Computed values

Hf<sub>2</sub>Co<sub>2</sub>Ga in No. 71 was studied in r2SCAN meta-GGA, where its mean atomic volume equals 15.6 Å³/atom.

Within r2SCAN meta-GGA, BaLaSi<sub>4</sub>N<sub>7</sub> in No. 186 is found to have a mean atomic volume of 12.8 Å³/atom.

Ti<sub>6</sub>C<sub>5</sub>F in No. 12 was studied in r2SCAN meta-GGA, where its mean atomic volume equals 10.4 Å³/atom.

Within r2SCAN+U, NaFe(SeO<sub>3</sub>)<sub>2</sub> in No. 62 is found to have a mean atomic volume of 13.4 Å³/atom.

RbBaZn<sub>2</sub>F<sub>8</sub> in No. 82 was studied in r2SCAN meta-GGA, where its mean atomic volume equals 17.3 Å³/atom.

Within r2SCAN meta-GGA, PtZnIn in No. 189 is found to have a mean atomic volume of 17.6 Å³/atom.

Y2ScRh3 in P4/mmm was studied in r2SCAN meta-GGA, where its mean atomic volume equals 18.8 Å³/atom.

MgHfPt<sub>2</sub>Sb<sub>2</sub> in No. 122 was studied in r2SCAN meta-GGA, where its mean atomic volume equals 21.2 Å³/atom.

Within r2SCAN meta-GGA, TaPtGa in No. 194 is found to have a mean atomic volume of 15.7 Å³/atom.

Sr<sub>2</sub>Ir<sub>3</sub>PtGa<sub>4</sub> in No. 115 was studied in r2SCAN meta-GGA, where its mean atomic volume equals 19.1 Å³/atom.

Ti<sub>5</sub>Rh<sub>6</sub>Ga in No. 71 was studied in r2SCAN meta-GGA, where its mean atomic volume equals 14.5 Å³/atom.

Within r2SCAN meta-GGA, La<sub>2</sub>Zn in No. 123 is found to have a mean atomic volume of 30.5 Å³/atom.

Within r2SCAN+rVV10, BaHf<sub>4</sub>Te<sub>8</sub> in No. 166 is found to have a mean atomic volume of 35.4 Å³/atom.

Within r2SCAN meta-GGA, MgAg2Zn3 in Fmmm is found to have a mean atomic volume of 16.0 Å³/atom.

Na<sub>2</sub>BiPuS<sub>4</sub> in No. 10 was studied in r2SCAN meta-GGA, where its mean atomic volume equals 23.9 Å³/atom.

Within r2SCAN+rVV10, Na3La3SnS8 in R-3m is found to have a mean atomic volume of 25.8 Å³/atom.

Sr<sub>2</sub>HfPd<sub>3</sub>Sb<sub>4</sub> in No. 115 was studied in r2SCAN meta-GGA, where its mean atomic volume equals 24.4 Å³/atom.

Within r2SCAN+rVV10, Na<sub>2</sub>TlAsBr<sub>6</sub> in No. 146 is found to have a mean atomic volume of 30.9 Å³/atom.

Within r2SCAN meta-GGA, ThNpS<sub>3</sub> in No. 62 is found to have a mean atomic volume of 23.5 Å³/atom.

Within r2SCAN+U, MnSe<sub>2</sub>O<sub>5</sub> in No. 60 is found to have a mean atomic volume of 14.4 Å³/atom. In experiments on MnSe2O5 (Pbcn), the volume is 14.21 Å³/atom (diffraction).

Within r2SCAN+rVV10, Ba6Bi2NSe in P21/c is found to have a mean atomic volume of 38.7 Å³/atom.

Within r2SCAN meta-GGA, LaInO3 in R-3c is found to have a mean atomic volume of 14.1 Å³/atom. As measured, LaInO3 (Pnma) has a volume of 13.97 Å³/atom (295 K, diffraction).

Li<sub>3</sub>CrO<sub>4</sub> in No. 19 was studied in r2SCAN+U, where its mean atomic volume equals 10.6 Å³/atom.

Ca<sub>2</sub>MnO<sub>4</sub> in No. 139 was studied in r2SCAN+U, where its mean atomic volume equals 11.5 Å³/atom.

Within r2SCAN meta-GGA, Pd<sub>2</sub>Ga<sub>3</sub> in No. 164 is found to have a mean atomic volume of 16.2 Å³/atom.

Within r2SCAN meta-GGA, Mg<sub>3</sub>In<sub>6</sub>Sn<sub>2</sub> in No. 1 is found to have a mean atomic volume of 25.2 Å³/atom.

Y<sub>2</sub>Co<sub>5</sub>Ni<sub>5</sub> in No. 47 was studied in r2SCAN meta-GGA, where its mean atomic volume equals 13.6 Å³/atom.

Within r2SCAN+U, Co<sub>3</sub>O<sub>2</sub>F<sub>4</sub> in No. 2 is found to have a mean atomic volume of 10.8 Å³/atom.

Within r2SCAN+U+rVV10, Ti<sub>3</sub>SBr<sub>4</sub>Cl<sub>3</sub> in No. 143 is found to have a mean atomic volume of 25.1 Å³/atom.

SrCuBi in No. 194 was studied in r2SCAN+rVV10, where its mean atomic volume equals 27.1 Å³/atom.

Tl<sub>2</sub>CoNp<sub>3</sub>O<sub>12</sub> in No. 12 was studied in r2SCAN meta-GGA, where its mean atomic volume equals 16.4 Å³/atom.

Within r2SCAN+rVV10, C<sub>7</sub>H<sub>5</sub>Cl<sub>2</sub>O<sub>2</sub>Re in No. 11 is found to have a mean atomic volume of 12.5 Å³/atom. Experiment gives it a volume of 13.45 Å³/atom (293 K, diffraction).